At the r2SCAN level, Ta₈Nb₂Ni (space group C2/m, No. 12) shows a V/N of 17.4 Å³ per atom.
According to r2SCAN, Nb₂TiN₃ (space group Immm, No. 71) has a V/N of 10.3 Å³ per atom.
At the r2SCAN level, Sr₂RuS₄ (space group I4/mmm, No. 139) shows a V/N of 22.8 Å³ per atom.
According to r2SCAN+D3(BJ), C₁₆H₂₂N₂O₄S (space group P1, No. 1) (under 4 GPa) has a V/N of 7.6 Å³ per atom. Experiment gives C16H22N2O4S (P1) at ambient pressure a volume of 9.77 Å³/atom (173 K, diffraction).